{"compound": "wurtzite BeO", "space_group": "P63mc", "expt.": "band gap 10.6 eV (wurtzite)", "method": "GW (G₀W₀@PBE)", "theoretical E_gap [eV]": 10.4}
{"compound": "monoclinic SnGe2S3", "space_group": "Cm, No. 8", "method": "GW (G₀W₀@PBE)", "remark": "doubtful: the gap is so narrow that the bands may be crossed or inverted", "theoretical E_gap [eV]": 0.1}
{"compound": "trigonal GeSi2", "space_group": "P-3m1, No. 164", "system": "-1% (0001) biaxial strain", "method": "GW (G₀W₀@PBEsol)", "theoretical E_gap [eV]": 0.9}
{"compound": "orthorhombic NiPtFeMn", "space_group": "Pmmm, No. 47", "system": "uniaxial strain ε = -1.5% along [001]", "method": "PBEsol", "theoretical E_gap [eV]": 0.0}
{"compound": "monoclinic Sn2SeTe", "space_group": "Cm, No. 8", "system": "uniaxial strain ε = -0.75% along [001]", "method": "LDA", "theoretical E_gap [eV]": 0.0}
{"compound": "MoSn4S10", "space_group": "P-3m1", "method": "PBE", "theoretical E_gap [eV]": 0.0}
{"compound": "tetragonal HfZr3O8", "space_group": "P4/mmm, No. 123", "method": "PBE+rVV10L", "theoretical E_gap [eV]": 3.4}
{"compound": "tetragonal Si2CGe", "space_group": "P-4m2, No. 115", "system": "-3% [100] uniaxial strain, lateral dimensions fixed", "method": "PBE", "theoretical E_gap [eV]": 0.0}
{"compound": "orthorhombic LiH2N", "space_group": "Pccn, No. 56", "method": "SCAN", "theoretical E_gap [eV]": 3.8}
{"compound": "hexagonal AlGa2P3", "space_group": "P63mc, No. 186", "method": "HSE06@PBE", "theoretical E_gap [eV]": 2.1}
{"compound": "NaAgCl2", "space_group": "P-3m1", "system": "-0.75% biaxial strain in the (0001) plane", "method": "LDA", "theoretical E_gap [eV]": 1.3}
{"compound": "tetragonal AgZrGe", "space_group": "I4/mmm, No. 139", "method": "rSCAN", "theoretical E_gap [eV]": 0.0}
{"compound": "ilmenite-type MgGeO3", "space_group": "R-3", "expt.": "MgGeO3 (Pbca): optical gap 5.68 eV (polycrystal, 295 K, diffuse reflectance)", "method": "LDA", "theoretical E_gap [eV]": 4.2}
{"compound": "SrCa2F6", "space_group": "I4/mmm", "method": "HSE06@PBE", "theoretical E_gap [eV]": 9.3}
{"compound": "Ga5P2As3", "space_group": "Cm", "expt.": "GaAs0.6P0.4 (alloy, F-43m): band gap 1.91 eV (300 K)", "method": "PBE0@PBE", "theoretical E_gap [eV]": 2.4}
{"compound": "LiAgTa2O6", "space_group": "R3", "system": "-3% biaxial strain in the (0001) plane", "method": "LDA", "theoretical E_gap [eV]": 2.1}
{"compound": "clinoenstatite (MgSiO3)", "space_group": "P21/c", "expt.": "MgSiO3 (enstatite, Pbca): band gap 8.8 eV (300 K, normal-incidence specular reflectance)", "method": "PBE+D3(BJ)", "theoretical E_gap [eV]": 4.9}
{"compound": "rhombohedral Al2PAs", "space_group": "R3m, No. 160", "method": "HSE06@PBE", "theoretical E_gap [eV]": 2.1}
{"compound": "In2SeS", "space_group": "P3m1", "method": "PBEsol+D3", "theoretical E_gap [eV]": 0.3}
{"compound": "orthorhombic Fe2TiZrH2", "space_group": "Amm2, No. 38", "method": "PBE+rVV10L", "theoretical E_gap [eV]": 0.0}
{"compound": "Sn6Ge3Si", "space_group": "R3m", "system": "-0.8% biaxial strain in the (0001) plane", "method": "PBE", "theoretical E_gap [eV]": 0.0}
{"compound": "ZrGe3O8", "space_group": "Pmmm", "method": "SCAN", "theoretical E_gap [eV]": 1.4}
{"compound": "tetragonal AlTlHfP2", "space_group": "P-4m2, No. 115", "system": "lattice parameters set to HfTlAlAs2 values", "method": "PBE", "theoretical E_gap [eV]": 0.0}
{"compound": "InAlO3", "space_group": "Cm", "system": "+1% biaxial strain in the (010) plane", "method": "PBEsol", "theoretical E_gap [eV]": 1.7}
{"compound": "Hf3Se5Te", "system": "ultrathin sheet, in-plane ε_xx = ε_yy = -2.4%", "method": "PBE", "theoretical E_gap [eV]": 0.0}
{"compound": "trigonal HgCd5S2Se4", "space_group": "P3m1, No. 156", "method": "LDA", "theoretical E_gap [eV]": 0.0}
{"compound": "HfGeSiN4", "space_group": "I212121", "method": "HSE06@PBE", "theoretical E_gap [eV]": 4.1}
{"compound": "trigonal GeBiSb3Te7", "space_group": "P3m1, No. 156", "system": "+1% (0001) biaxial strain", "method": "HSE06@PBE", "remark": "doubtful: the step to a band edge, which was taken from another method's bands, may not hold here", "theoretical E_gap [eV]": 0.3}
{"compound": "monoclinic HgCd6PbSe8", "space_group": "Pm, No. 6", "system": "+0.5% (001) biaxial strain", "method": "PBE", "theoretical E_gap [eV]": 0.3}
{"compound": "monoclinic TiZrO4", "space_group": "Pc, No. 7", "system": "applied [001]–[010] shear of +3.6%", "expt.": "unstrained TiZrO4 (alloy, Pbcn): band gap 3.65 eV (diffuse reflectance at room temperature)", "method": "PBEsol", "theoretical E_gap [eV]": 2.9}
{"compound": "trigonal Ga3InP3As", "space_group": "P3m1, No. 156", "method": "WC", "theoretical E_gap [eV]": 0.6}
{"compound": "rhombohedral FeBiO3", "space_group": "R3c, No. 161", "system": "at a pressure of 7.5 GPa", "method": "PBEsol", "theoretical E_gap [eV]": 0.6}